formula  space group  case  functional  remark  result  measured
Hf2Zr3Se10  C2/m  +1.5% uniaxial strain along [010]  r2SCAN  doubtful  density of states within about 0.4 eV of the Fermi level 0.252 states/eV per atom  -
ordered ScIn$_{0.5}$Ga$_{0.5}$O$_3$  R3  +2% (11$\bar{2}$0) biaxial strain  HSE06+D3(BJ)-ATM  -  calculated smallest direct gap 5.385 eV  -
HfTa3NbC5  Imm2  -1.5% biaxial strain in the (001) plane  PBE  -  density of states within about 0.2 eV of the Fermi level 0.289 states/eV per atom; energy relative to the unstrained cell 10.97 meV/atom; mean in-plane stress, positive in tension -10.34 GPa  -
simple cubic elemental tin  -  -  WC  -  mean Fermi velocity 13.32 10⁵ m/s  -
LaBi$_2$FeO$_6$  R3  -  PBE  doubtful  hole mass (harmonic mean over directions) 1.991 m_e  -
Co$_3$NiSi$_8$  Pmmm  (001)-plane biaxial strain: +3%, cell clamped out of plane  GFN1-xTB (tight binding)  -  energy relative to the unstrained cell 23.19 meV/atom; mean in-plane stress, positive in tension 7.870 GPa  -
ordered In$_{0.4}$Ga$_{0.2}$Al$_{0.4}$P  R3m  -  GFN1-xTB (tight binding)  -  bulk modulus 70 GPa  -
aluminium antimonate  P3$_1$21  -  PBE  -  lattice constant a 5.334 Å; lattice constant c 12.01 Å; density 3.580 g/cm³; mean distance to the nearest neighbour 1.792 Å; shortest distance from Sb to its first shell of neighbours 1.886 Å; longest distance from Sb to its first shell of neighbours 1.894 Å  -
NbMo$_3$C$_2$N$_2$  P3m1  +2.4% (0001) biaxial strain  r2SCAN  -  volume 10.8 Å³/atom  -
ilmenite-type ZnSnO3  R-3  +3% biaxial strain in the (0001) plane, other dimensions held  LDA  doubtful  hole mass (harmonic mean over directions) 2.722 m_e  -
Sr$_2$NbPbO$_6$  P4/mmm  -  PBE  -  lowest optical phonon at the zone centre (negative if imaginary) -206.4 cm⁻¹  -
CuNi  P4/nmm  -  PBEsol  -  net magnetic moment 0.21 μB/atom  -
MgZnGeO4  I212121  +1.2% uniaxial strain along [010]  PBE  -  energy relative to the unstrained cell 0.274 meV/atom; uniaxial stress, positive in tension 0.667 GPa  -
MoNb5N6  Cmmm  -  PBE  -  volume 10.6 Å³/atom  -
nickel monogermanide  F$\bar{4}$3m  -  PET-OMat-S (machine-learned potential)  -  formation energy 0.27 eV/atom  -
ordered Ge$_{0.5}$Sn$_{0.5}$Se$_{0.5}$Te$_{0.5}$  P$\bar{6}$m2  -  rev-vdW-DF2  -  formation energy -0.15 eV/atom  -
K$_2$PbBr$_6$  P4/mnc  -  PET-MAD-S 1.6 (machine-learned potential)  -  bulk modulus 14 GPa  -
Y$_3$TaO$_7$  Cmme  -  PBE  doubtful: it includes the strain energy of another functional's geometry  energy relative to the C2221 structure 248.5 meV/atom  -
ordered GdGa$_{0.5}$Al$_{0.5}$O$_3$  R$\bar{3}$  -  PBEsol+U  -  hole mass (harmonic mean over directions) 1.041 m_e; largest spin moment on one atom 6.855 μB  -
FeClI  -  sheet  HSE06  -  net magnetic moment 1.33 μB/atom  -
germanium oxide  P$\bar{3}$m1  -  PBE+D3(BJ)  -  energy relative to the rutile structure 141.9 meV/atom  -
Ba$_3$In$_2$O$_6$  I4/mmm  -0.8% (100) biaxial strain  PBE  -  volume 17.7 Å³/atom  unstrained Ba3In2O6 (I4/mmm): volume = 17.29 Å³/atom (diffraction)
Pt3PdSi4  Pm  +2% biaxial strain in the (010) plane  MACE-MPA-0 (machine-learned potential)  -  volume 15.3 Å³/atom  -
ordered Mo$_{0.75}$W$_{0.25}$S$_2$  Pmm2  +0.8% (010) biaxial strain  PBE+D3(BJ)  doubtful  mean electron effective mass 0.72 m_e  -